First-principles data

crystal  symmetry  system  theory  remark  hole conductivity effective mass (directional harmonic mean) [m_0]  expt.
cubic perovskite PbCsBr3  -  -1.5% uniaxial strain along [110]  LDA  -  0.133  unstrained PbCsBr3 (Pnma): hole mass = 0.26 m_e (angle-resolved photoelectron spectroscopy)
ordered Ga0.5Al0.5N  Pmn21  -  PBEsol  doubtful  0.856  -